MACE-MPA-0 (machine-learned potential) run on MnNiCu (I4mm) (remark: doubtful: the cell is unstable against strain in DFT) finished: VRH shear modulus G = 37.55 GPa, E_Hill = 104.0 GPa, elastic constant C11 = 156.8 GPa, elastic constant C12 = 156.4 GPa, elastic constant C13 = 125.4 GPa, elastic constant C33 = 236.4 GPa
r2SCAN+D3(BJ) run on AlH4Na (Cmcm) finished: volume = 12.6 Å³ per atom [lab value: AlH4Na (I41/a): volume 11.92 Å³/atom (diffraction)]
r2SCAN run on GeO4Rh (Cmmm), +2% uniaxial strain along [010] finished: wavenumber of the lowest-lying optical phonon at the Brillouin zone centre (negative if imaginary) = 142.6 cm-1
HSE06 run on Ba2Ag5AsSe5S (Cm) finished: computed min. direct gap = 1.095 eV, directionally averaged hole effective mass (harmonic mean) = 0.950 mₑ
LDA run on FeIn2Zr6 (P-62m) finished: computed energy gap = 0.00 eV
PBEsol run on Cd2Cs2SSe2 (C2/m), on the lattice of Rb2Cd2SSe2 finished: wavenumber of the lowest-lying optical phonon at the Brillouin zone centre (negative if imaginary) = 31.21 cm-1, average high-frequency dielectric constant = 5.538, n∞ (orientational average) = 2.353
HSE06 run on RhNiP (F-43m), on the lattice of CuNiP finished: net spin moment = 0.00 μ_B/atom
r2SCAN run on Sc2MnNi2Sn (P-3m1), on the lattice of Sc2MnRu2Sn finished: DOS near EF (about ±0.2 eV) = 0.494 states/eV per atom, spin polarization around the Fermi energy = 13.04 %, largest on-site spin moment = 4.140 Bohr magnetons
HSE06 run on Cu2GaY2 (Cmmm) finished: wavenumber of the lowest-lying optical phonon at the Brillouin zone centre (negative if imaginary) = 82.14 cm-1
PET-OMAD-S (machine-learned potential) run on Sn3Si5GeC3 (Cm) finished: volume = 18.0 Å³ per atom
PBEsol run on Ba2SSe2Te (P1) finished: volume = 32.9 Å³ per atom
r2SCAN run on AlPd2 (I4/mmm) finished: volume = 14.3 Å³ per atom
SCAN+rVV10 run on BaBr3Cs (I4/mcm) (remark: doubtful) finished: directionally averaged hole effective mass (harmonic mean) = 1.859 mₑ
HSE06 run on Bi2CsF7 (Cmmm) finished: a-axis lattice constant = 7.308 Å, b lattice parameter = 11.97 Å, c = 4.554 Å, crystal density = 5.703 g/cm3, mean NN distance = 2.400 Å, shortest F–neighbor distance in the first coordination shell = 2.283 Å
PBEsol run on CaRuSe6Sr2 (I4/m) finished: formation energy from the elements = -1.09 eV per atom
LDA run on GeSi4Sn (I-4m2) finished: volume = 22.1 Å³ per atom
PBEsol run on La2Rh (Pnnm) finished: DOS near EF (about ±0.4 eV) = 0.995 states/eV per atom, VRH shear modulus G = 15.83 GPa, E_Hill = 42.31 GPa, ω_max(Γ) of the simulation cell = 157.9 cm-1, free-carrier plasma energy averaged over all directions = 3.062 eV, product of resistivity and electron mean free path, averaged over directions = 19.98 10⁻¹⁶ Ω m²
PBEsol run on CSi3 (P2/m) finished: DOS near EF (about ±0.2 eV) = 0.195 states/eV per atom
PBEsol run on AlGa2N3 (I-4m2), -2.25% biaxial strain in the (110) plane, other dimensions held finished: wavenumber of the lowest-lying optical phonon at the Brillouin zone centre (negative if imaginary) = 173.1 cm-1, average high-frequency dielectric constant = 5.263, n∞ (orientational average) = 2.294
r2SCAN run on GeLa2Ni3 (P-6m2), +1% biaxial strain in the (0001) plane finished: wavenumber of the lowest-lying optical phonon at the Brillouin zone centre (negative if imaginary) = 73.09 cm-1
DD-RSH-CAM run on F6SrTe (C2/m) finished: computed min. direct gap = 8.757 eV
WC run on CdCs2La2S6Zn (Amm2) (remark: doubtful: it includes the strain energy of another functional's geometry) finished: formation energy from the elements = -1.67 eV per atom
TASK run on CaO2Sr (I41/amd) finished: effective mass of electrons = 0.56 mₑ
r2SCAN run on Pt2TeY2 (P-6m2) finished: formation energy from the elements = -1.28 eV per atom
r2SCAN run on AuSbSn (P3m1) finished: DOS near EF (about ±0.2 eV) = 0.428 states/eV per atom, average vF = 11.48 10⁵ m/s
PBEsol run on Ba7CaCd2 (P1) finished: bulk modulus = 13 GPa
PET-OMAD-S (machine-learned potential) run on Ag2Cu3Ni (P-3m1), +2% uniaxial strain along [0001], other dimensions held (remark: without LO-TO splitting) finished: ω_max(Γ) = 256 cm-1
PBEsol run on Ag3MgPd2 (P6/mmm) finished: formation energy from the elements = -0.06 eV per atom
r2SCAN+D3(BJ) run on Ag4OSe (P4mm) (remark: doubtful: it relaxed to a cell whose proportions differ from the given one's by over 8%) finished: formation energy from the elements = -0.01 eV per atom
PBEsol+D3 run on AlBiF6 (R-3) (remark: doubtful: it relaxed to a cell whose proportions differ from the given one's by over 8%) finished: directionally averaged hole effective mass (harmonic mean) = 7.274 mₑ, VRH shear modulus G = 25.57 GPa, E_Hill = 64.70 GPa, elastic constant C11 = 79.64 GPa, elastic constant C12 = 17.60 GPa
r2SCAN run on BaO2Zn (P3121) finished: low-frequency dielectric constant = 13.6
HSE06 run on AlAsIn3Sb3 (Cm) finished: computed energy gap = 0.68 eV